DFT results

* Mn1 Si1 (Pm-3m): HSE06 density of states within about 0.2 eV of the Fermi level 0.669 states/eV per atom, mean Fermi velocity 6.009 10⁵ m/s
* Ge2H12B2N2 (P21/c): rVV10 formation energy -0.14 eV per atom
* rock salt NpSe: PBEsol elastic constant C12 3.17 GPa, elastic constant C44 15.92 GPa, largest spin moment on one atom 3.830 μB, Poisson's ratio (Hill average) 0.293 [experimental value: ordered moment 1.3 μB (for Np)]
* Al2 Mg1 Y3 (P4/mmm): HSE06 elastic constant C33 83.50 GPa, elastic constant C44 67.13 GPa, Poisson's ratio (Hill average) 0.217, longitudinal speed of sound in a polycrystal 5.374 km/s, transverse speed of sound in a polycrystal 3.230 km/s, elastic Debye temperature 366.0 K
* V3Ru4Zn (R-3m): N12 calculated band gap 0.00 eV
* Mn2 Nb1 S6 (C2/m): rVV10 net magnetic moment 0.58 μB per atom
* ordered CoAl0.5In0.5 (P-3m1), on the lattice of Rh2AlIn: PBEsol density of states within about 0.4 eV of the Fermi level 0.814 states/eV per atom, spin polarisation near the Fermi level -9.12 %, largest spin moment on one atom 0.760 μB
* RhCu2Al4 (Cmmm): r²SCAN formation energy -0.54 eV per atom
* Cu1 Fe1 O2 (P63/mmc), spins up-up-down-down: LDA (VWN) net magnetic moment 0.00 μB per atom [experimental value: Cu1 Fe1 O2 (delafossite, rhombohedral, R-3m): saturation moment per atom 1.25 μB (powder, in a saturating field, 8 K, pulsed-field magnetization)]
* Br2 Cs1 I1 Pb1 (Cmc21): HSE06 lattice constant a 4.654 Å, lattice constant b 16.03 Å, lattice constant c 11.45 Å, density 4.876 g/cm³, mean distance to the nearest neighbour 3.169 Å
* ordered Rb0.5K0.5GeH3 (Pm): HSE06 elastic Debye temperature 200.9 K
* Be1 Cu1 Hg1 S3 (Imm2): PBEsol volume 18.2 Å³ per atom
* NaIrS2 (P-3m1): HISS mean electron effective mass 0.41 electron masses
* C3 La2 V2 (C2/m), on the lattice of La2Cr2C3: r²SCAN density of states within about 0.2 eV of the Fermi level 0.514 states/eV per atom
* Ni1 P1 Rh1 (P4/nmm): TM calculated band gap 0.00 eV
* ordered In0.125Ga0.375Al0.5Se (P3m1): r2SCAN+D3(BJ) volume 25.2 Å³ per atom